Simulation summary

compound, experimental value, theory, volume per atom [Å^3/atom]
tetragonal AIS, volume = 24.16 Å³/atom (diffraction), r2SCAN meta-GGA, 24.6